Computed values

formula; space group; case; theory; result; expt.
monoclinic CaLaN4; C2; -; r2SCAN; "shear modulus 35 GPa; Young's modulus 93 GPa"; -
tetragonal Li2(BF4)F; I41/amd; -; TASK; calculated excess of the least direct gap over the band gap in TASK 0.06 eV; -
cubic Si7C; P-43m; -; B3LYP; "calculated least direct gap 1.27 eV; density 2.45 g/cm³; energy above competing phases 271 meV/atom"; -
orthorhombic CaSc2O4(010) surface; Pnma; -; the study of adsorption in HSE06+D4 (starting from r2SCAN's structures); adsorption energy of F by HSE06+D4 -0.225 eV; -
rhombohedral Bi3AsTe6; R3m; H_{i} center; r2SCAN+rVV10, against HSE06's band edges; "defect's deepest level, from the nearer band edge 0.29 eV; defect's donor level, below the conduction-band bottom 0.29 eV; defect's acceptor level, above the valence-band top 0.36 eV; formation energy of interstitial H⁺ at the valence-band top 0.77 eV"; -
double perovskite La2CoIrO6; -; -; HSE06; calculated band gap 1.3 eV; band gap 0.26 eV (thermal activation of resistivity)
orthorhombic BiCu3S4; Pmn21; -; r2SCAN; calculated band gap 0.0 eV; -
MnP-type VAs; Pnma; non-spin-polarized; r2SCAN; formation energy -0.6 eV/atom; -
cubic Dy2Zr2O7; Fd-3m; -; r2SCAN; "density 7.14 g/cm³; energy above competing phases 55 meV/atom"; Dy2Zr2O7 (fluorite, Fm-3m): density 7.273 g/cm³ (theoretical full density)
monoclinic Co2Ni5; C2/c; -; r2SCAN+rVV10; calculated band gap 0.0 eV; -
triclinic SmCuW2O8(10-1) surface; P-1; -; r2SCAN; surface energy 0.6 J/m2; -
cubic YAuPb; F-43m; -; LDA; volume 25 Å³/atom; volume 25.39 Å³/atom (diffraction)